DFT results

TaFeRu2 intermetallic (#225); r²SCAN; maximum local moment m_max: 3.48 μ_B; magnetization: 0.95 T; magnitude of the spin polarization at the Fermi level: 18 %; energy gain of the FM state over the most stable alternative spin configuration: 56 meV per magnetic atom
Cs1 O12 Te4 Tl7 (#1); DD-RSH-CAM with spin-orbit coupling; theoretical bandgap energy: 3.85 eV
CaMg2GaN3 (calcium magnesium gallium nitride) (#186); r²SCAN; mass density: 3.77 g/cm^3; E_coh per atom: 4.12 eV per atom
SmRh3B2 (P6/mmm); r²SCAN; V/N: 13.3 Å3/atom [measured: volume 13.25 Å³/atom (diffraction)]
Cl1 H1 Si1 (#62); HSE; theoretical bandgap energy: 3.29 eV
Ca2 I1 Na1 O6 (#148); HSE; theoretical bandgap energy: 4.91 eV
Pd2BeZn intermetallic (#123); GGA-PBEsol; magnetic moment per atom: 0.00 Bohr magnetons per atom
I2 S2 Sc1 Y1 (#25); the Bethe-Salpeter equation (on r²SCAN's bands); lowest singlet exciton binding energy from the Bethe–Salpeter equation: 0.310 eV; E(first bright exciton) − E(S1): 0.000 meV; total oscillator strength of the first bright excitonic transition: 0.17 per nm³; lowest bright exciton oscillator strength for optimally polarised light: 0.5 per nm³; ΔEST: 39.3 meV